r2SCAN meta-GGA predicts that Mg2AsN3 (Cmc21) has a V/N of 12.0 Å³/atom.
r²SCAN+rVV10 predicts that Sb2F5 (C2) has a V/N of 16.1 Å³/atom.
vdW-DF3-opt2 predicts that AgSbTeS (Pnma) has a V/N of 27.6 Å³/atom.
r²SCAN+U predicts that TiSi2O5 (C2/m) has a V/N of 15.2 Å³/atom.
rev-vdW-DF2 predicts that Rb5K4Pt2C4I5 (C2/m) has a V/N of 37.1 Å³/atom.
r²SCAN+rVV10 predicts that MnTa7Nb8S8 (manganese tantalum niobium sulfide) (P4mm) has a V/N of 16.8 Å³/atom.
DFT (PBEsol) gives ThFe intermetallic (P2_1/m) a V/N of 19.9 Å³/atom.
r2SCAN meta-GGA gives SrLaYHfO6 (P2_1) a V/N of 14.5 Å³/atom.
r²SCAN+rVV10 gives trimanganese diphosphide (P4_2/nmc) a V/N of 18.1 Å³/atom.
r2SCAN meta-GGA predicts that Ba4Mn6BiSbAs6 (P4mm) has a V/N of 25.5 Å³/atom.
r2SCAN meta-GGA gives SrScO2 (strontium scandium oxide) (Pmn2_1) a V/N of 18.3 Å³/atom.
r²SCAN+rVV10 gives AgGaNb2S5 (silver gallium niobium sulfide) (P2_1/m) a V/N of 19.8 Å³/atom.
r²SCAN+rVV10 predicts that InBrF2 (Cmcm) has a V/N of 21.9 Å³/atom.
r2SCAN meta-GGA gives Bi6RhO12 (bismuth rhodium oxide) (R-3) a V/N of 14.9 Å³/atom.
In experiments on CaAlF5 (C2/c), the volume is 13.09 Å³/atom (diffraction). r2SCAN meta-GGA gives alpha-calcium pentafluoroaluminate a V/N of 13.1 Å³/atom.
r²SCAN+rVV10 gives Re2RuZn2P3 (Pnma) a V/N of 13.7 Å³/atom.
r2SCAN meta-GGA predicts that GeRu2O5 (P-1) (treated as non-magnetic) has a V/N of 11.1 Å³/atom.
r²SCAN+rVV10 gives Pt3CuGe4 (platinum copper germanide) (Pm) a V/N of 15.9 Å³/atom.
r²SCAN+U gives MnScO3 (manganese scandium oxide) (P6_3cm) a V/N of 11.0 Å³/atom.
r2SCAN meta-GGA gives Mn3Co4Ge6 (manganese cobalt germanide) (Cmm2) a V/N of 13.3 Å³/atom.
r²SCAN+rVV10 predicts that In2GaTe4Br (C2) has a V/N of 35.0 Å³/atom.
r2SCAN meta-GGA gives Mg5Si (magnesium silicide) (R-3m) a V/N of 21.1 Å³/atom.
r2SCAN meta-GGA gives Y3N (R-3) a V/N of 24.4 Å³/atom.
r2SCAN meta-GGA gives CaAlO2 (calcium aluminum oxide) (Pbam) a V/N of 13.2 Å³/atom.
r2SCAN meta-GGA predicts that NaMnTe2 (sodium manganese telluride) (R-3m) has a V/N of 27.1 Å³/atom.
Experiment gives Sc5Sn3 (P63/mcm) a volume of 22.85 Å³/atom (diffraction). r2SCAN meta-GGA gives Sc5Sn3 (P63/mcm) a V/N of 23.4 Å³/atom.
r²SCAN+U predicts that CaMnAl2O6 (calcium manganese aluminum oxide) (C2/m) has a V/N of 11.4 Å³/atom.
When LiInS2 (Pna21) is measured, the volume is 22.43 Å³/atom (diffraction). r²SCAN+rVV10 predicts that chalcopyrite LiInS2 (I-42d) has a V/N of 22.5 Å³/atom.
r2SCAN meta-GGA predicts that Mn2CoRu5 intermetallic (Pmm2) has a V/N of 13.2 Å³/atom.
r2SCAN meta-GGA predicts that V2ZnN (vanadium zinc nitride) (P6_3/mmc) (treated as non-magnetic) has a V/N of 11.5 Å³/atom.
r2SCAN meta-GGA gives HfVFeC (hafnium vanadium iron carbide) (P4mm) a V/N of 13.1 Å³/atom.
r2SCAN meta-GGA predicts that CuIrO3 (copper iridium oxide) (P2_1) has a V/N of 10.3 Å³/atom.